* GeSb₃ (R3̄m, #166): MS0 (remark: doubtful: it relaxed to a cell whose proportions differ from the given one's by over 8%) average volume per atom 26.6 Å³/atom
* RbKS₅ (Cm, #8), under 3 GPa pressure: GGA-PBEsol average volume per atom 24.2 Å³/atom
* FrBrCl (C2/m, #12), under 2 GPa pressure: PET-MAD-S 1.6+D3(BJ) (machine-learned potential) average volume per atom 36.3 Å³/atom
* GaAlNP (P3m1, #156), under uniaxial strain of -2.25% in the [112̄0] direction: rSCAN average volume per atom 15.0 Å³/atom
* ZnO (P3m1, #156): r2SCAN+SOC average volume per atom 11.8 Å³/atom; vs measured: ZnO (P63mc): volume = 11.80 Å³/atom (diffraction)
* Ge₃As₄ (P4̄3m, #215): WC average volume per atom 22.8 Å³/atom
* Sn₃Mg₃Se₅Te (P3m1, #156): r²SCAN average volume per atom 32.7 Å³/atom
* Hf₂SiO (P6₃/mmc, #194), +0.5% isotropic strain within the (0001) plane: r²SCAN average volume per atom 14.6 Å³/atom
* CuAu-ordered CuInS₂, +1% isotropic strain within the (100) plane: HSE06 average volume per atom 21.8 Å³/atom; vs measured: unstrained CuInS2 (I-42d): volume = 21.04 Å³/atom (diffraction)
* NiPt₂Ag₃Bi₆ (R3̄, #148): GGA-PBEsol average volume per atom 23.2 Å³/atom
* Rh₅Pb (R32, #155): GGA-PBEsol average volume per atom 14.9 Å³/atom
* TeSe₂ (C2, #5): rVV10 average volume per atom 29.2 Å³/atom
* TiMn2O6 (P-31m): GGA-PBEsol (remark: not the ground state) average volume per atom 9.4 Å³/atom
* MgSiO₃ (C2/m, #12), +0.8% isotropic strain within the (001) plane: rigid-ion Morse (force field) average volume per atom 10.3 Å³/atom; vs measured: unstrained MgSiO3 (Pbca): volume = 10.43 Å³/atom (diffraction)
* Cu2CdGeSSe3 (Cm), at 4 GPa: LDA average volume per atom 20.6 Å³/atom
* Cu₂CdGeS₂Te₂ (Fmm2, #42): GGA-PBEsol average volume per atom 23.4 Å³/atom
* TaCu2 (P6/mmm): EAM (force field) average volume per atom 13.7 Å³/atom
* V₂Re (P3̄m1, #164): r²SCAN average volume per atom 13.6 Å³/atom
* Mn₃N (P6₃22, #182): r²SCAN (remark: not the ground state; doubtful) average volume per atom 11.5 Å³/atom
* wurtzite BP: HSE06 average volume per atom 11.6 Å³/atom; vs measured: BP (F-43m): volume = 11.68 Å³/atom (diffraction)
* InGa₄P₃Sb₂ (R3m, #160): HSE06 average volume per atom 24.8 Å³/atom
* wurtzite BeO: LDA average volume per atom 6.7 Å³/atom; vs measured: volume = 6.90 Å³/atom (diffraction)
* Ta2C (P-31m): GGA-PBEsol average volume per atom 13.6 Å³/atom; vs measured: Ta2C (P-3m1): volume = 13.77 Å³/atom (293 K, diffraction)
* BaSrS₂O₈ (R3̄, #148): r²SCAN average volume per atom 14.6 Å³/atom